Computed values

Calculations on NiAs-type ZrTe with MACE-MPA-0 (machine-learned potential) yield a mean atomic volume of 24 Å³ per atom. Experiment gives ZrTe (P63/mmc) a volume of 22.75 Å³/atom (diffraction).
Calculations on rhombohedral CdFeCoSb₂P₆O₂₄ in R3 with PET-OMat-S (machine-learned potential) yield a mean atomic volume of 13 Å³ per atom.